Computed values

crystal & space group & case & functional & remark & result & lab value \\
\hline
FeBr$_2$ & - & two-dimensional crystal, same cell size and shape as FeCl$_2$ & LDA & - & calculated band gap E$_g$ 0.0 eV & - \\
Al6C3P2 & R-3m & - & MACE-MPA-0 (machine-learned potential) & - & elastic stiffness c44 36.66 GPa & - \\
defect chalcopyrite CdGa2Se4 & I-4 & -1.5% biaxial strain in the (001) plane & PBE & - & electron effective mass m* 0.14 m0 & unstrained CdGa2Se4 (I-4): electron mass = 0.14 m_e (single crystal, 13 K, analysis of measured exciton spectra) \\
SrZrNi$_4$P$_4$ & C2/m, #12 & (100) plane strained biaxially by -1% & PBEsol & - & density of states N(E) averaged over approximately E$_F$ ± 0.2 eV 0.319 states/eV per atom; energy difference ΔE with respect to the unstrained lattice 2.190 meV atom⁻¹; mean in-plane stress (negative in compression) -2.663 GPa & - \\
Pb$_2$WO$_5$ & C2/m, #12 & - & PBEsol & - & lowest optical phonon frequency at Γ (imaginary shown as negative) 24.74 cm-1; average ε$_∞$ 4.553; polarization-averaged long-wavelength refractive index 2.134 & - \\
CdGe2Cl6 & P-3m1 & - & PBE & doubtful: it includes the strain energy of another functional's geometry & ΔH$_f$ -0.9 eV per atom & - \\
MnPbSTe & R3m, #160 & - & PBEsol & not the ground state & largest atomic spin magnetic moment 4.202 Bohr magnetons & - \\
Mn$_2$FeCo & Pmmm, #47 & - & MEAM (force field) & doubtful: it relaxed to a cell whose proportions differ from the given one's by over 8% & average volume per atom 12 Å3/atom & - \\
HfZrTa2Te8 & P2/m & - & r2SCAN+D3(BJ) & - & a-axis length 6.633 Å; unit cell dimension b 3.832 Å; unit-cell parameter c 13.56 Å; density 7.960 g/cm^3; mean NN distance 2.834 Å; cell angle beta (conventional cell) 90.12 deg & - \\
TiGaCl$_6$ & R3, #146 & - & optB88-vdW & doubtful & electron effective mass m* 5.10 m0 & - \\
Sb$_3$Se$_2$S & P$\bar{3}$m1, #164 & same cell size and shape as Bi$_3$Se$_2$S & PBEsol & doubtful & density of states N(E) averaged over approximately E$_F$ ± 0.2 eV 0.494 states/eV per atom & - \\
TiBr2 & - & sheet & WC & doubtful: the gap is so narrow that the bands may be inverted & electron effective mass m* 1.15 m0 & - \\